First-principles data

Experimentally, CuClF10 (P21/c) has a volume of 14.78 Å³/atom (diffraction).
Q: What does r2SCAN+rVV10 give for CuClF10 (space group P21/c)?
A: The average volume per atom is 12.7 Å3/atom.

Task: estimate the DFT (r2SCAN) result for GdAuAl4Ge2 (space group R-3m).
Answer: average volume per atom 19.9 Å3/atom

Task: estimate the DFT (r2SCAN) result for Ca2Au9Sn (space group R-3m).
Answer: average volume per atom 20.8 Å3/atom

Q: What does r2SCAN+rVV10 give for FrTlCl3 (space group R-3)?
A: The average volume per atom is 34.0 Å3/atom.

Task: estimate the DFT (r2SCAN) result for Ca2NiRhGe2 (space group P-4m2).
Answer: average volume per atom 19.7 Å3/atom

Q: What does r2SCAN+U give for NaCrSnF6 (space group P-31c)?
A: The average volume per atom is 14.4 Å3/atom.

Q: What does DFT (r2SCAN) give for ZnZr(SO4)3 (space group R3c)?
A: The average volume per atom is 14.7 Å3/atom.

Task: estimate the DFT (r2SCAN) result for DyMoC2 (space group Pnma).
Answer: average volume per atom 12.9 Å3/atom

Q: What does DFT (r2SCAN) give for YCo2Zn10 (space group Fmmm)?
A: The average volume per atom is 14.5 Å3/atom.

Q: What does DFT (r2SCAN) give for ordered Ta0.6875Nb0.3125 (space group Pm)?
A: The average volume per atom is 18.0 Å3/atom.

Task: estimate the r2SCAN+U result for YBiCr2O8 (space group F222).
Answer: average volume per atom 13.7 Å3/atom

Q: What does DFT (r2SCAN) give for CaMgZn2Al (space group I-4m2)?
A: The average volume per atom is 20.6 Å3/atom.

Q: What does r2SCAN+rVV10 give for C21H16N2 (space group P-1)?
A: The average volume per atom is 9.4 Å3/atom.

Q: What does DFT (r2SCAN) give for MgIrIn (space group P4_2/mmc)?
A: The average volume per atom is 20.4 Å3/atom.

Task: estimate the DFT (r2SCAN) result for Na2Pb3ZrS6 (space group C2/m).
Answer: average volume per atom 24.0 Å3/atom

Q: What does r2SCAN+U give for Sr3LuCrO6 (space group R-3c)?
A: The average volume per atom is 13.9 Å3/atom.

When Fe2TiSn (Fm-3m) is measured, the volume is 13.96 Å³/atom (diffraction).
Q: What does DFT (r2SCAN) give for Heusler Fe2TiSn?
A: The average volume per atom is 14.4 Å3/atom.

Q: What does DFT (r2SCAN) give for CaAg3O4 (space group Pm-3n)?
A: The average volume per atom is 13.4 Å3/atom.

Q: What does r2SCAN+rVV10 give for CsLaVSe4 (space group P21/m)?
A: The average volume per atom is 31.8 Å3/atom.

Task: estimate the r2SCAN+rVV10 result for KTl2VS4 (space group Pmn2_1).
Answer: average volume per atom 29.9 Å3/atom

Task: estimate the DFT (r2SCAN) result for Rh3PdSi2 (space group Pmc2_1).
Answer: average volume per atom 13.5 Å3/atom

Task: estimate the DFT (r2SCAN) result for La3Cu2S6 (space group I4/mmm).
Answer: average volume per atom 21.7 Å3/atom

Q: What does DFT (r2SCAN) give for Ac4Tc6O19 (space group I23)?
A: The average volume per atom is 13.3 Å3/atom.

Q: What does DFT (r2SCAN) give for K3Li2RuF9 (space group P-3m1)?
A: The average volume per atom is 13.4 Å3/atom.